According to r²SCAN+rVV10, Fe<sub>6</sub>SnGe [P4/mmm] (on the lattice of Fe6AlGe) has a density of states within about 0.2 eV of the Fermi level of 0.459 states/eV per atom, a spin polarisation near the Fermi level of -4.45 % and a largest spin moment on one atom of 2.632 μB.
At the r2SCAN level, Lu<sub>2</sub>S<sub>2</sub>Te [Immm] (remark: doubtful) shows an electron effective mass of 0.35 m_e.
According to OFR2, NiAuPb<sub>2</sub> [P-3m1] has a density of states within about 0.2 eV of the Fermi level of 0.567 states/eV per atom and a mean Fermi velocity of 6.756 10⁵ m/s.
At the DD-r²SCANH level, RbNa2BN2 [I4/mmm] (on the lattice of KNa2BN2) shows a calculated band gap of 4.9 eV.
According to HSE06, Li<sub>4</sub>AgCl<sub>5</sub> [R3m] (on the lattice of Li4AgBr5) has a calculated band gap of 4.1 eV.
At the PBEsol level, Mg<sub>3</sub>Zn<sub>2</sub>Se<sub>5</sub> [I-4m2] shows a lowest optical phonon at the zone centre (negative if imaginary) of 46.06 cm⁻¹, a mean electronic relative permittivity of 5.681 and a long-wavelength refractive index (mean over directions) of 2.383.
At the r²SCAN+SOC level, MgZn<sub>5</sub>Te<sub>6</sub> [P-31m] shows a volume of 24 Å³/atom.
At the PBEsol level, HfMoSn2S8 [C2/m] shows a formation energy of -0.7 eV/atom.
According to HSE03+SOC, MoW3N4 [Amm2] has a density of states within about 0.2 eV of the Fermi level of 0.454 states/eV per atom.
According to WC, AgNiP [F-43m] has a lowest optical phonon at the zone centre (negative if imaginary) of 168.4 cm⁻¹.
At the optB88-vdW level, HfZrN<sub>2</sub> [P-3m1] shows a formation energy of -2.1 eV/atom.
Experiment gives unstrained MoSe2 (2H, P63/mmc) a smallest direct gap of 1.69 eV (single crystal, 77 K, A exciton series limit, E perpendicular to c, exciton absorption series). At the HSE06+D3(BJ) level, 3R-MoSe<sub>2</sub> (-1.2% biaxial strain in the (0001) plane) shows a calculated smallest direct gap of 2.072 eV.
At the PBEsol level, Rb<sub>2</sub>TiCl<sub>4</sub>Br<sub>2</sub> [I4/m] (on the lattice of Rb2ZrCl4Br2) shows a lowest optical phonon at the zone centre (negative if imaginary) of 21.90 cm⁻¹.
At the r2SCAN level, MgTaIr<sub>2</sub> [P4/mmm] shows a volume of 16 Å³/atom.
At the r2SCAN level, InAl<sub>5</sub>P<sub>6</sub> [C222] (remark: doubtful) shows an electron effective mass of 0.34 m_e.
At the HSE06 level, Al<sub>3</sub>NP<sub>2</sub> [Imm2] (at 5 GPa) shows a longest distance from N to its first shell of neighbours of 1.999 Å and a change in volume of -3.935 %.
At the HISS level, NbTiGe [P-62m] (remark: doubtful: the average over energy may be far from the value at the Fermi level itself, and can even change the other way) shows a density of states within about 0.2 eV of the Fermi level of 0.390 states/eV per atom.
At the PBEsol level, Pb<sub>4</sub>CdS<sub>5</sub> [I4] (remark: doubtful) shows a static dielectric constant of 85.
According to HSE06, In<sub>5</sub>AlP<sub>4</sub>As<sub>2</sub> [P3m1] (on the lattice of In5AlP4Sb2) has a calculated band gap of 0.6 eV.
According to SevenNet-0 (machine-learned potential), Pd<sub>3</sub>O<sub>4</sub> [Cmmm] (remark: doubtful: it relaxed to a cell whose proportions differ from the given one's by over 8%) has a volume of 12 Å³/atom.
When unstrained LaMnSi (P4/nmm) is measured, the ordered moment is 3.27 μB (powder, for Mn, 1.4 K, neutron diffraction). According to PBEsol, LaMnSi [P4/nmm] (on the lattice of LaMnGe) has a density of states within about 0.2 eV of the Fermi level of 0.935 states/eV per atom, a spin polarisation near the Fermi level of -66.72 % and a largest spin moment on one atom of 1.747 μB.
At the HSE06 level, GaB4N4P [R3m] shows a volume of 8 Å³/atom.
At the EAM (force field) level, MgTi<sub>2</sub>Au<sub>3</sub> [P4/mmm] (remark: doubtful: it relaxed to a cell whose proportions differ from the given one's by over 8%; without LO-TO splitting) shows a highest zone-center phonon of 222 cm-1.
At the r2SCAN level, SnGeSi4 [P3m1] shows a lattice constant a of 4.001 Å, a lattice constant c of 19.72 Å, a density of 3.690 g/cm³, a mean distance to the nearest neighbour of 2.410 Å, a shortest distance from Si to its first shell of neighbours of 2.344 Å and a longest distance from Si to its first shell of neighbours of 2.599 Å.